AlInBaF6 (space group #149) / HSE / computed direct band gap: 5.107 eV
C31H19N3 (space group #9), under biaxial strain of -1.5% in the (001) plane, other dimensions fixed / HSE06+D3(BJ) / computed direct band gap: 3.123 eV
HfTeHI (space group #160) / HSE06+D3 / computed direct band gap: 2.670 eV / hole effective mass mh* harmonically averaged over directions: 0.560 m0
Th4N2Sb2SO (space group C222), on the lattice of Th4N2Bi2SO / HSE / computed direct band gap: 0.815 eV
Cd4BeS5 (space group #82), +2.25% (001) biaxial strain / B3PW91 / computed direct band gap: 2.767 eV
C2H7NS (space group #9), at a pressure of 3 GPa / HSEsol / computed direct band gap: 5.151 eV
C6H8N10O10 (space group #2) / B3PW91 / computed direct band gap: 3.953 eV
copper selenophosphate (Cu3PSe4) (space group #31), uniaxial [100] strain of +3% / HSE (remark: doubtful: the result may owe much to the strain of another method's geometry) / computed direct band gap: 1.093 eV; vs measured: unstrained Cu3PSe4 (Pmn21): band gap = 1.35 eV (optical band gap)
AlCd2AgSe4 (space group #8), uniaxial [100] strain of -1.5% / HSE / computed direct band gap: 1.262 eV / strain energy per atom: 0.933 meV/atom / stress along the uniaxial loading direction (positive for tension): -0.699 GPa
SiSSe (space group #14), uniaxial [001] strain of +2% / LC-ωPBE / computed direct band gap: 8.982 eV / median optical transition energy: 13.12 eV
carbon bisulfide (CS2) (space group #136), under biaxial strain of +2.25% in the (001) plane, other dimensions fixed / DD-RSH-CAM / computed direct band gap: 6.102 eV
Sb4SSe3Te2 (space group #160), -3% (0001) biaxial strain / rev-vdW-DF2 / computed direct band gap: 0.336 eV
4H-Ge (space group P63/mmc) / HSEsol / computed direct band gap: 0.575 eV
In2Al5Sb6As (space group R3m), -4.5% biaxial strain in the (0001) plane / PBEsol0 / computed direct band gap: 1.318 eV
CH3GeNO (space group Pnma) / LDA / computed direct band gap: 4.787 eV
BaCa3Ge4O12 (space group Pm), -2.4% biaxial strain in the (100) plane / r²SCAN / computed direct band gap: 2.143 eV
Li3AsS3Te (space group R3m) / LDA / computed direct band gap: 1.282 eV
Ga5P2AsSb2 (space group #119), -1% (001) biaxial strain / GGA-PBEsol / computed direct band gap: 0.276 eV
Au2Li2SeS (space group #12), +1% (010) biaxial strain / HSE / computed direct band gap: 2.501 eV / strain energy per atom: 0.397 meV/atom / average in-plane stress (σxx + σyy)/2 (tensile > 0): 0.409 GPa
In2Ga3P4As (space group Cm) / HSE / computed direct band gap: 1.689 eV
Zn3Cd2Se3Te2 (space group #160) / GW (G₀W₀@r2SCAN) / computed direct band gap: 0.996 eV
Kr (space group Fm-3m), at 6 GPa / HSE06+D3 / computed direct band gap: 9.173 eV / median optical transition energy: 14.27 eV; vs measured: Kr (solid, Fm-3m) at ambient pressure: band gap = 11.7 eV (20 K, optical absorption)
C2H12F6N6Ti (space group #12), -1.2% (001) biaxial strain / r2SCAN0 / computed direct band gap: 5.436 eV
ordered Al0.5Ga0.5Te (space group #8) / HSE06+D3 / computed direct band gap: 1.839 eV / hole effective mass mh* harmonically averaged over directions: 0.332 m0